According to r²SCAN+U, CoPt2ScO6 [Imma, #74] has a cell volume per atom of 10.7 A^3/atom.
According to r²SCAN+U, schafarzikite-type NiSb2O4 has a cell volume per atom of 15.1 A^3/atom. Measurements on it find a volume of 14.79 Å³/atom (diffraction).
According to r²SCAN+rVV10, KAcTi2O6 [R3m, #160] has a cell volume per atom of 12.1 A^3/atom.
According to r²SCAN+rVV10, K2RuF6 [P-3m1, #164] has a cell volume per atom of 14.1 A^3/atom.
At the r²SCAN level, Y3CHSe2 [P63/mmc, #194] shows a cell volume per atom of 18.8 A^3/atom.
At the r²SCAN level, La3Ni [Pnma, #62] shows a cell volume per atom of 30.5 A^3/atom.
At the optB86b-vdW level, PbSnBr4 [Pmn21] shows a cell volume per atom of 30.2 A^3/atom.
At the r²SCAN level, KCoAsO4 [R-3] shows a cell volume per atom of 14.9 A^3/atom.
At the r²SCAN+rVV10 level, BiHgS2Cl [Pnma, #62] shows a cell volume per atom of 23.9 A^3/atom.
At the r²SCAN level, CuSbF7 [Imma, #74] shows a cell volume per atom of 15.7 A^3/atom.
According to GGA-PBE, Sr3GaN3 [P63/m, #176] has a cell volume per atom of 19.5 A^3/atom. As measured, it has a volume of 19.25 Å³/atom (235 K, diffraction).
According to r²SCAN+rVV10, Rb2Te5 [Cmcm] has a cell volume per atom of 38.7 A^3/atom.
At the GGA-PBE level, AgZn4As3 [R-3m] shows a cell volume per atom of 19.9 A^3/atom.
According to vdW-DF3-opt2, ZnBeS2 [P3m1, #156] has a cell volume per atom of 16.9 A^3/atom.
According to r²SCAN, Li3Ti4O9 [C2/m, #12] has a cell volume per atom of 9.9 A^3/atom.
At the r²SCANh level, LiAlS2 [I-42d, #122] shows a cell volume per atom of 20.1 A^3/atom.
According to r²SCAN, RbCu4Se3 [P4/mmm] has a cell volume per atom of 20.1 A^3/atom.
According to GGA-PBE, Ga(OH)F2 [Pna21, #33] has a cell volume per atom of 10.7 A^3/atom.
According to r²SCAN, KMn2HS2 [P4/mmm, #123] has a cell volume per atom of 18.3 A^3/atom.
At the r²SCAN level, LuFe2CP [Cmcm] shows a cell volume per atom of 12.3 A^3/atom.
At the GGA-PBE level, ErIr2B2 [Fddd, #70] shows a cell volume per atom of 14.6 A^3/atom.
At the HSEsol level, SrIF [R-3m, #166] shows a cell volume per atom of 29.3 A^3/atom.
According to r²SCAN+U+rVV10, SrMnO(BO3) [Pnma, #62] has a cell volume per atom of 11.5 A^3/atom.
According to GGA-PBE, umangite (Cu3Se2) has a cell volume per atom of 17.9 A^3/atom. Experiment gives it a volume of 17.56 Å³/atom (diffraction).
According to GGA-PBE, CsGaS2 [Fddd] has a cell volume per atom of 33.2 A^3/atom. Measurements on CsGaS2 (C2/c) find a volume of 30.83 Å³/atom (diffraction).
According to r²SCAN, TiCrAs [P4/nmm, #129] has a cell volume per atom of 15.0 A^3/atom.
According to r²SCAN, Rb2TeO3 [P-3, #147] has a cell volume per atom of 22.9 A^3/atom. In experiments on Rb2TeO3 (C2/m), the volume is 22.73 Å³/atom (diffraction).
According to HSEsol, Na2AuSb [Cmcm, #63] has a cell volume per atom of 25.4 A^3/atom. As measured, it has a volume of 25.62 Å³/atom (diffraction).
At the r²SCAN level, RhGa3 [Cmcm, #63] shows a cell volume per atom of 15.6 A^3/atom. Measurements on RhGa3 (Cmc21) find a volume of 15.56 Å³/atom (diffraction).
According to r²SCAN+rVV10, Tl2PbTe2 [Cm] has a cell volume per atom of 33.5 A^3/atom.
According to r²SCAN+rVV10, Ra2TiTcO6 [Amm2, #38] has a cell volume per atom of 13.4 A^3/atom.
At the r²SCAN level, MoF3 [P-62c, #190] shows a cell volume per atom of 14.0 A^3/atom. Measurements on MoF3 (Pm-3m) find a volume of 14.81 Å³/atom (diffraction).